{"compound": "hexagonal yttrium indate (YInO3)", "space_group": "P63cm, no. 185", "method": "BLYP", "static dielectric constant κ": 15, "lab value": "static permittivity = 10 (hexagonal, 298 K, impedance analysis)"}
{"compound": "Ba3NiTa2O9", "space_group": "P-3m1", "method": "RPBE", "static dielectric constant κ": 40, "lab value": "static permittivity = 23 (perovskite, ceramic, microwave frequency)"}
{"compound": "inverse spinel magnesium ferrite", "space_group": "Imma, no. 74", "method": "r2SCAN+D4, with HSE06's ε∞", "static dielectric constant κ": 16, "lab value": "MgFe2O4 (Fd-3m): static permittivity = 8.5 (298 K)"}
{"compound": "orthorhombic FeBaF4", "space_group": "Cmc21, no. 36", "method": "BLYP", "static dielectric constant κ": 14}
{"compound": "YAG (Y3Al5O12)", "space_group": "Ia-3d", "method": "revPBE+D3", "static dielectric constant κ": 12, "lab value": "static permittivity = 10.6 (garnet)"}
{"compound": "γ-CuI", "space_group": "F-43m", "method": "B3LYP", "static dielectric constant κ": 7, "lab value": "static permittivity = 6.5"}
{"compound": "beta-GaS", "space_group": "P63/mmc", "method": "revPBE+D3", "static dielectric constant κ": 9, "lab value": "static permittivity = 8.63 (average over crystal directions)"}
{"compound": "BeAlSiO4(OH)", "space_group": "P21/c", "method": "PBE+D3", "static dielectric constant κ": 7, "lab value": "static permittivity = 6.64 (a mean over directions, by parallel-plate capacitance, on a single crystal)"}
{"compound": "Bi4Ge3O12", "space_group": "I-43d", "method": "BLYP", "static dielectric constant κ": 16, "lab value": "static permittivity = 16.4 (single crystal, dielectric measurement versus frequency)"}
{"compound": "HoFeO3", "space_group": "Pnma", "method": "DFT (PBE)", "static dielectric constant κ": 53}
{"compound": "DyFeO3", "space_group": "Pnma", "method": "DFT (PBE)", "static dielectric constant κ": 53, "lab value": "static permittivity = 24.2 (along b, 2 K, LCR meter at 27 kHz)"}
{"compound": "α-germanium monoselenide", "space_group": "Pnma, no. 62", "method": "HSE06+D3", "remark": "D3 may have made this false", "static dielectric constant κ": 20}